Computed values

PBEsol ΔSCF on HSE06 geometries run on SiO2 on strain-free, (001)-oriented Si0.25Ge0.75, Ge atom (bonded to 1 H at 1.53 Å, 2 Si at 2.37 to 2.43 Å and 1 Ge at 2.45 Å; 1.4 Å into the Si0.25Ge0.75 from the interface) in a stack (remark: atoms' shifts narrowly missed their lab check; one small model of the interface; the alloy is an ordered stand-in) finished: germanium 2p binding energy minus its average over the interior of the Si0.25Ge0.75 = -0.15 eV, Ge 2p XPS shift (initial-state part, referenced to the average peak position inside the Si0.25Ge0.75) = -0.31 eV, final-state contribution to the Ge 2p core-level shift relative to the mean line inside the Si0.25Ge0.75 = 0.16 eV
harmonic transition-state theory on rev-vdW-DF2 run on reaction MoCp(CO)2(NO)* → MoCp(CO)2* + NO* on Mo(111) (remark: this method missed its lab check on barriers; it probably has a faster way to split) finished: log10 of the rate constant of the forward reaction in s⁻¹ at 200 °C = 12.1, log10 of the rate constant of the forward reaction in s⁻¹ at 300 °C = 12.2, log10 of the rate constant of the forward reaction in s⁻¹ at 400 °C = 12.3, log10 of the reverse rate constant in s⁻¹ at 300 °C, per site at unit coverages = 10.4, log10 γ at 300 °C, γ = reaction probability per gas-surface collision = 0.0
r²SCAN+rVV10 run on tantalum- and nitrogen-doped tetragonal Hf0.5Zr0.5O2 (space group P42/nmc) with Ta on 3.12% of the cation sites and N on 1.56% of the anion sites, stress-free, Zr16Hf15TaO63N SQS supercell, one configuration finished: average Born effective charge of Ta = 5.81 e, average Born effective charge of Hf = 5.34 e, average Born effective charge of Zr = 5.42 e, average Born effective charge of O = -2.69 e, average Born effective charge of N = -3.18 e
r²SCAN+rVV10 run on α-AlF3(11-20), ligand transfer F* + HCl → Cl* + HF, which hands Cl to a top Al atom (originally bonded to 5 F), 1.39 nm² cell finished: product-state length of the new Cl-Al bond = 2.10 Å
HSE06 on r²SCAN geometries run on F-43m SiGe containing 8.7×10²⁰ cm⁻³ of C_Ge defects (3.7% of Ge sites), chemically ordered alloy, periodic neutral impurities, r2SCAN lattice of the undoped host, spin-orbit coupling neglected (remark: not checked against measurements) finished: zone-folding-corrected conduction-band group velocity relative to the undoped band's, at the Fermi level that one electron per dopant would give = 0.97, spectral weight of the unfolded conduction band at the hypothetical EF for n = N_dopant = 90 %, proportion of conduction-band wavefunction weight on C sites at EF assuming one electron per dopant = 2.5 %, conduction-band character from the original atom on the dopant site before substitution, at the one-electron-per-dopant Fermi level = 2.0 %
DD-PBE0 run on nitrogen substituting for oxygen in amorphous InGaZnO4 with a low density of 4.75 g/cm³, O site, original bond lengths 1.83 Å (Ga), 2.10 Å (In), 2.21 Å (In) (remark: a learned potential made the glass; not checked against measurements, and a related check on crystals missed; a single hole may be bound too weakly; one site in one model) finished: (+/0) CTL below the CBM = 2.51 eV, (0/-) CTL below the CBM = 1.09 eV, (+/0) CTL above the VBM = 1.61 eV, (0/-) CTL above the VBM = 3.03 eV
DFT (r2SCAN) run on a-Ga-Zn-O (cation ratio Ga:Zn = 1:2), Zn atom (with a share of the trapped electrons; neighbours O at 1.98, 2.04 and 2.04 Å; nearest metal Zn at 2.49 Å; 1.51 Å from the defect) at an O vacancy (charge 0; the missing O was bonded to 4 Zn; nearest metals Zn at 1.5 Å, Zn at 1.5 Å, Zn at 1.8 Å, Ga at 2.9 Å and Zn at 3.0 Å) (remark: a learned potential made the glass) finished: gain ΔNs in sphere-integrated s-state occupation, referenced to the same atom in the defect-free system = 0.05
DD-PBE0 on HSE06 geometries run on Si2N2O in #36, P_Si–H_i, charge +1, spin 1/2, about C1 symmetry, nucleus: Si with 1 O at 1.61 Å and 3 N at 1.71 to 1.78 Å, 2.88 Å from the atom with the most spin (remark: this charge is never the stable one; the isotropic part lacks core polarization) finished: isotropic part of the ²⁹Si hyperfine tensor = -1.42 MHz, silicon-29 dipolar hyperfine coupling constant (A∥ − A_iso)/2 = -0.52 MHz
r²SCAN + spin-orbit coupling + Boltzmann transport with a constant mean free path run on Cd3In in Pm-3m, r2SCAN structure (remark: the same calculation in r2SCAN missed its lab check; the lattice has imaginary phonons at 295 K in one or more functionals) finished: ordinary Hall coefficient for ωcτ ≪ 1 at 295 K (RH < 0 for electrons) = -0.206 ×10⁻¹⁰ m³/C
hybrid DFT (HSE06) run on wurtzite AlN alloyed with Ga and Y at 8.33% and 8.33% of the cation sites, respectively, single-domain, fully relaxed Al40Ga4Y4N48 supercell, one special quasi-random structure (remark: the same calculation in r2SCAN+rVV10 missed its lab check) finished: piezoelectric charge coefficient (d33) = 6.7 pm/V, piezoelectric charge coefficient (d31) = -2.8 pm/V, piezoelectric charge coefficient (d15) = -3.6 pm/V, piezoelectric strain coefficient d33,f of a laterally clamped film, along c = 4.78 pm/V
PBEsol ΔSCF on r²SCAN+rVV10 geometries run on Si(100)-(2×1), with one NH2 and one H on each dimer, and every NH2 on the same side of the row, C atom (in C9H24HfN3; bonded to 2 H, N and C; one of 3 alike) of the adsorbed product of the step N-H* + Hf(NEtMe)4 → N-Hf(NEtMe)3* + HNEtMe, coverage 0.85 per nm² (remark: its lab check passed, but had no case like this; the product may have lower forms) finished: carbon 1s ionisation energy referred to the adsorbate-free surface's vacuum level after calibration against a single measured line = 289.51 eV
DFT (PBEsol) run on coherently strained Mg film on bare TiN(100) (remark: the same calculation in r2SCAN+rVV10 missed its lab check on wetting) finished: energy per atom to add ML 1, referenced to strain-free bulk metal (negative if wetting) = -0.02 eV, formation energy per atom of monolayer 2 relative to the unstrained bulk metal = 0.07 eV, formation energy per atom of monolayer 3 relative to the unstrained bulk metal = 0.07 eV, first-monolayer wetting energy per unit area relative to the bulk metal (negative = wetting) = -0.04 J/m², binding energy per atom of the first monolayer relative to free atoms (positive = bound) = 1.74 eV
DFT (PBEsol) run on wurtzite ZnO doped with 33.3% Ca on the cation sites, stress-free, Zn32Ca16O48 SQS supercell, one configuration (remark: not checked against measurements) finished: piezoelectrically stiffened longitudinal sound velocity along the c axis = 5.73 km s⁻¹
ωB97M-V/SMD//B3LYP-D4 run on Si–N bond cleavage by F⁻ in the silicon nitride cluster model Si(NH2)(OH)2-NHSiH3 in aqueous solution, associative pathway, 3 additional explicit waters, etchant concentration 1 mol/L (remark: this method missed its lab check; ωB97M-V's Si-N barriers are far below those from measured etch rates) finished: activation free energy at 25 °C (largest rise from the reactants or any earlier minimum) = 69.2 kJ mol⁻¹, log10 of the reaction rate per bond in 1/s from the Eyring equation at 25 °C with 1 M etchant = 0.7, log10 of the dilute-limit bimolecular TST rate constant per bond in M⁻¹ s⁻¹ at 25 °C = 0.7
DFT (r2SCAN) run on amorphous InGaZnO_x (In/Ga/Zn molar ratio 3/1/1), In atom (neighbours O at 2.06, 2.11, 2.14, 2.16 and 2.20 Å; nearest metal In at 3.20 Å; 4.74 Å from the defect) at an O vacancy (charge +1; the missing O was bonded to 3 In and 1 Ga; nearest metals In at 1.9 Å, Ga at 2.0 Å, In at 2.7 Å, In at 2.7 Å and In at 3.6 Å) (remark: not checked against measurements; a learned potential made the glass; this method's Ga and In couplings were 30 to 70% too small in two measured radicals; the isotropic part lacks core polarization; this form is never the stable one in HSE06) finished: A_iso(¹¹⁵In) = 88.1 MHz, principal value of A(¹¹⁵In) with the smallest magnitude = 85.6 MHz, ¹¹⁵In hyperfine coupling tensor principal component (intermediate in magnitude) = 86.2 MHz, ¹¹⁵In hyperfine coupling tensor principal component (largest in magnitude) = 92.4 MHz
DFT (PBEsol) run on CaCu5-type YCu5 in #191 finished: a-axis length = 4.9581 Å, lattice parameter c = 4.023 Å; vs experiment: a = 4.984, c = 4.117 Å (diffraction)